DFT results

Q: What does MS-B86bl give for BaP2O4H4 (No. 68) (uniaxially strained by +1% along [001], zero transverse strain)?
A: The theoretical direct band gap is 5.868 eV.

Task: estimate the rSCAN result for MoNb3N4 (No. 187).
Answer: cell volume per atom 10.5 Å³ per atom

Task: estimate the GGA-PBEsol result for Sc2TeSe (P4/mmm) (remark: without LO-TO splitting).
Answer: maximum zone-center phonon frequency (no LO-TO splitting) 260 cm⁻¹

Task: estimate the MACE-MPA-0+D3(BJ) (machine-learned potential) result for In3AlAs2Sb2 (P-4m2) (+1.2% uniaxial strain along [100]).
Answer: cell volume per atom 29.9 Å³ per atom

Task: estimate the r²SCAN result for C6H18Cr2N12 (No. 148) ([1-100] axis strained uniaxially by -0.8%).
Answer: net spin moment 0.16 μB per atom

Task: estimate the GGA-PBEsol result for Al7P4Sb3 (R3).
Answer: lowest zone-center optical phonon frequency (negative if imaginary) 77.21 cm⁻¹, ⟨ε∞⟩ 10.33 and mean long-wavelength refractive index 3.214

Q: What does GGA-PBEsol give for Zr4Si2CN (No. 164)?
A: The B0 is 170 GPa.

Q: What does HSE give for VNbY2O8 (No. 119)?
A: The length of lattice vector a is 7.178 angstrom, the lattice parameter c is 6.461 angstrom, the ρ is 4.485 g/cm3, the ⟨dNN⟩ is 1.854 angstrom, the distance from niobium to the closest atom in its first coordination shell is 1.829 angstrom and the largest Nb–ligand distance in the first coordination shell is 1.829 angstrom.

Q: What does PET-OMat-S+D3(BJ) (machine-learned potential) give for C2H6N10O2 (No. 2) (at a pressure of 2 GPa)?
A: The lowest zone-center optical phonon frequency (negative if imaginary) is 98.11 cm⁻¹.

Q: What does r²SCAN give for MnCo2Sn (Fm-3m) (+2% uniaxial strain along [110])?
A: The net spin moment is 1.31 μB per atom.
Experimentally, unstrained MnCo2Sn (Fm-3m) has a saturation moment per atom of 1.24 μB (low temperature compared to Tc, SQUID magnetometry).

Task: estimate the vdW-DF2 result for InB2N3 (P63/m) (at 1 GPa).
Answer: hole conductivity effective mass (directional harmonic mean) 1.534 m₀

Q: What does AM05 give for GaVO2 (No. 166)?
A: The near-Fermi-level density of states (DOS, window half-width ≈ 0.2 eV) is 0.663 states/eV per atom and the mean Fermi speed is 3.030 10⁵ m/s.

Q: What does TM give for AlW8 (No. 71)?
A: The near-Fermi-level density of states (DOS, window half-width ≈ 0.2 eV) is 0.579 states/eV per atom.

Q: What does r²SCAN give for CoRb3H6 (No. 225)?
A: The effective mass of electrons is 0.73 m₀.

Q: What does PET-MAD-S 1.6 (machine-learned potential) give for Nb4Ti (No. 87)?
A: The cell volume per atom is 18.0 Å³ per atom.

Task: estimate the PBE0 result for TiZrO4 (No. 47) ([010] axis strained uniaxially by +2.4%).
Answer: theoretical electronic band gap 4.14 eV
In the lab, unstrained TiZrO4 (alloy, Pbcn) shows a band gap of 3.65 eV (diffuse reflectance at room temperature).